Calculated properties

[r2SCAN, of the electrons alone, at long wavelengths] CeTi7O16 (Cm): birefringence = 0.044, refractive index (RI) = 2.416
[HSE06, of the electrons alone, at long wavelengths] ZnHfTa2O8 (C2/c): birefringence = 0.096, refractive index (RI) = 2.084
[r2SCAN+U, of the electrons alone, at long wavelengths] Ra3Mo2O9 (R-3c): birefringence = 0.022, refractive index (RI) = 2.017
[r2SCAN, of the electrons alone, at long wavelengths] Y2Zr2O7 (Fd-3m): birefringence = 0.000, refractive index (RI) = 2.090
[HSE06, of the electrons alone, at long wavelengths] SrSnSiO5 (C2/c): birefringence = 0.044, refractive index (RI) = 1.763
[r2SCAN, of the electrons alone, at long wavelengths] Sr3LaTa3O11(O2) (P1): birefringence = 0.073, refractive index (RI) = 2.112
[r2SCAN, of the electrons alone, at long wavelengths] BaPaTaO6 (Pna21): birefringence = 0.100, refractive index (RI) = 2.093
[r2SCAN, of the electrons alone, at long wavelengths] Sc2ZrO5 (C2/c): birefringence = 0.112, refractive index (RI) = 2.087
[r2SCAN, of the electrons alone, at long wavelengths] La2MgHfO6 (P21/c): birefringence = 0.042, refractive index (RI) = 2.081
[r2SCAN, of the electrons alone, at long wavelengths] M'-YTaO4 (P2/c): birefringence = 0.088, refractive index (RI) = 2.074
[r2SCAN, of the electrons alone, at long wavelengths] Lu2MgHfO6 (P21/c): birefringence = 0.056, refractive index (RI) = 2.013
[HSE06, of the electrons alone, at long wavelengths] normal spinel magnesium aluminate: birefringence = 0.000, refractive index (RI) = 1.693; vs measured: refractive index 1.719 (spinel, at 589 nm, artificial)
[r2SCAN, of the electrons alone, at long wavelengths] rock-salt barium oxide (Fm-3m): birefringence = 0.000, refractive index (RI) = 1.970; vs measured: refractive index 1.98 (rock-salt, at 589 nm)
[HSE06, of the electrons alone, at long wavelengths] SrCa2WO6 (R3): birefringence = 0.008, refractive index (RI) = 1.932
[r2SCAN, of the electrons alone, at long wavelengths] orthorhombic perovskite neodymium scandate: birefringence = 0.056, refractive index (RI) = 2.128; vs measured: NdScO3 (Pnma): refractive index 2.15 (film, ellipsometry at 400 nm)
[HSE06, of the electrons alone, at long wavelengths] LaAsO4 (I41/amd): birefringence = 0.106, refractive index (RI) = 1.789
[r2SCAN, of the electrons alone, at long wavelengths] Tl2Si3O7 (P-421m): birefringence = 0.005, refractive index (RI) = 1.841
[HSE06, of the electrons alone, at long wavelengths] orthorhombic perovskite gadolinium orthogallate: birefringence = 0.028, refractive index (RI) = 2.042
[HSE06, on the structure from r2SCAN, of the electrons alone, at long wavelengths] Gd2Hf2O7 (Fd-3m): birefringence = 0.000, refractive index (RI) = 2.014
[r2SCAN, of the electrons alone, at long wavelengths] Sc2HfO5 (C2/c): birefringence = 0.100, refractive index (RI) = 2.064
[r2SCAN, of the electrons alone, at long wavelengths] LaSc(BO3)2 (P21/m): birefringence = 0.118, refractive index (RI) = 1.943
[HSE06, of the electrons alone, at long wavelengths] ScAlO3 perovskite (Pnma): birefringence = 0.047, refractive index (RI) = 1.967
[r2SCAN, of the electrons alone, at long wavelengths] Y2Te2O7 (P2/c): birefringence = 0.140, refractive index (RI) = 2.050
[r2SCAN, of the electrons alone, at long wavelengths] Ca2ErTaO6 (R3): birefringence = 0.032, refractive index (RI) = 1.987
[HSE06, of the electrons alone, at long wavelengths] Lu4Sc4GaAl7O24 (I41/a): birefringence = 0.013, refractive index (RI) = 1.878
[r2SCAN+U, of the electrons alone, at long wavelengths] La2MoO6 (I41/acd): birefringence = 0.018, refractive index (RI) = 2.051
[r2SCAN, of the electrons alone, at long wavelengths] Zr(TeO3)2 (P41212): birefringence = 0.156, refractive index (RI) = 2.037
[HSE06, of the electrons alone, at long wavelengths] Gd2ScGaO6 (P21/c): birefringence = 0.039, refractive index (RI) = 2.047
[HSE06, of the electrons alone, at long wavelengths] Ho2MgGeO6 (P21/c): birefringence = 0.035, refractive index (RI) = 1.938